Computed values

DFT (LDA) gives K2MnCl4Br2 (space group I4/mmm) a maximum site-projected spin moment of 2.752 μB.
r2SCAN+rVV10 predicts that Mn₆SSe₂Te₃ (space group Pm) (remark: not the ground state) has a maximum site-projected spin moment of 4.552 μB.
DFT-HSE06 gives cesium palladium cobalt sulfide (Cs₂Pd₂CoS₄) (space group Fmmm) a maximum site-projected spin moment of 1.092 μB.
DFT (LDA) gives Sn2Mn2S3Te (space group Pm) a maximum site-projected spin moment of 3.304 μB.
DFT-r2SCAN predicts that chromium cadmium indium fluoride (CrCdInF₆) (space group P312) has a maximum site-projected spin moment of 2.561 μB.
MN15-L gives alpha-O (space group C2/m) a maximum site-projected spin moment of 0.836 μB.
HSE12s predicts that calcium cobalt oxide (CaCo₂O₆) (space group P-31m) has a maximum site-projected spin moment of 0.556 μB.
PBEsol+U predicts that barium vanadium oxide (Ba₂V₃O₉) (space group P2₁) has a maximum site-projected spin moment of 1.008 μB.
DFT (LDA) gives Pb3FeNb2O9 (space group P-3m1) a maximum site-projected spin moment of 0.000 μB.
PBEsol+SOC predicts that Mg3NiO4 (space group Pm-3m) (-3% uniaxial strain along [110]) has a maximum site-projected spin moment of 1.221 μB and a magnitude of the largest atomic orbital magnetic moment of 0.114 μB.
DFT-PBEsol predicts that rhombohedral BiFeO3 (space group R3c) (-2% biaxial strain in the (0001) plane) has a maximum site-projected spin moment of 3.482 μB, an E(ε) − E(0) of 9.572 meV atom⁻¹ and an average in-plane stress (tensile positive) of -6.431 GPa. In experiments on BiFeO3 (R3c), the ordered moment is 3.9 μB (for Fe, give or take 0.2, including the spin that spreads onto neighbouring oxygen, at 5 K, by inelastic neutron scattering, on a single crystal).
revPBE0 predicts that cobalt manganese oxide (CoMnO₃) (space group R3) (on the lattice of CoNbO3) has a maximum site-projected spin moment of 3.036 μB.
r2SCAN-L gives BiFeB2O6 (space group R-3) (on the lattice of YFeB2O6) a maximum site-projected spin moment of 4.042 μB.
DFT-PBEsol predicts that CdMnTe2 (space group Pmm2) (remark: not the ground state) has a maximum site-projected spin moment of 4.418 μB.
HISS predicts that AgMnO2 (space group C2/m) (+1% biaxial strain in the (100) plane) (remark: not the ground state) has a maximum site-projected spin moment of 3.538 μB, an E(ε) − E(0) of 1.960 meV atom⁻¹ and an average in-plane stress (tensile positive) of 2.527 GPa.
HSEsol gives rubidium iridium fluoride (RbIrF₆) (space group R-3m) a maximum site-projected spin moment of 1.106 μB.
HSE03 gives CeTeCl (space group P4/nmm) a maximum site-projected spin moment of 0.983 μB.
DFT-r2SCAN gives ilmenite-type NaMnCl₃ (+3% biaxial strain in the (11-20) plane) a maximum site-projected spin moment of 4.574 μB, an E(ε) − E(0) of 5.882 meV atom⁻¹ and an average in-plane stress (tensile positive) of 1.314 GPa.
SCAN0 gives BaSrLaRuO6 (space group R3) (-1.5% uniaxial strain along [11-20]) (remark: not the ground state) a maximum site-projected spin moment of 2.245 μB.
PBE0-1/3 predicts that Rb₂VCl₃F (space group Immm) (remark: not the ground state) has a maximum site-projected spin moment of 2.695 μB.
AK13 gives potassium cobalt oxide (KCoO₂) (space group P4/nmm) (-1% biaxial strain in the (001) plane) (remark: not the ground state) a maximum site-projected spin moment of 2.929 μB.
optB86b-vdW predicts that cesium iridium oxide (Cs₄IrO₄) (space group C2/m) has a maximum site-projected spin moment of 1.588 μB.
r2SCAN+rVV10 gives vanadium bromide (VBr₂) (space group P-3m1) a maximum site-projected spin moment of 2.716 μB.
optB88-vdW gives CaRuO4 (space group I41/a) (+1% biaxial strain in the (001) plane, other dimensions held) a maximum site-projected spin moment of 0.965 μB.
PBEsol+SOC predicts that La6CoO12 (space group R-3) has a maximum site-projected spin moment of 1.583 μB and a magnitude of the largest atomic orbital magnetic moment of 0.048 μB.
DFT-r2SCAN predicts that LaMnSbO₆ (space group P312) (-1% biaxial strain in the (10-10) plane) has a maximum site-projected spin moment of 2.638 μB, an E(ε) − E(0) of 1.940 meV atom⁻¹ and an average in-plane stress (tensile positive) of -2.365 GPa.
HISS gives VSSe (space group P3m1) a maximum site-projected spin moment of 1.396 μB.
SOGGA gives barium osmium bismuth oxide (Ba₂OsBiO₆) (space group R-3) (-1.5% uniaxial strain along [1-100]) (remark: not the ground state) a maximum site-projected spin moment of 1.978 μB.
DFT-r2SCAN predicts that wolframite NiWO₄ (-3% biaxial strain in the (100) plane) (remark: not the ground state) has a maximum site-projected spin moment of 1.665 μB, an E(ε) − E(0) of 17.94 meV atom⁻¹ and an average in-plane stress (tensile positive) of -9.128 GPa. Measurements on unstrained NiWO4 (P2/c) find an ordered moment of 2.25 μB (single crystal, for Ni, single-crystal neutron diffraction).
r2SCAN+D3(BJ)-ATM predicts that Mg₂Sc₂MoWO₈ (space group C2/m) (+0.75% uniaxial strain along [010]) (remark: not the ground state) has a maximum site-projected spin moment of 1.605 μB.
HSE06+D3(BJ) predicts that VZr₂Se₃S₃ (space group P1) has a maximum site-projected spin moment of 1.064 μB.
DFT-PBEsol gives Ba2MnTeO6 (space group Fm-3m) (+1.5% biaxial strain in the (001) plane, other dimensions held) (remark: not the ground state) a maximum site-projected spin moment of 4.109 μB and an average in-plane stress (tensile positive) of 3.849 GPa. In the lab, unstrained Ba2MnTeO6 (Fm-3m) shows an ordered moment of 4.34 μB (for Mn, 2.1 K, neutron powder diffraction).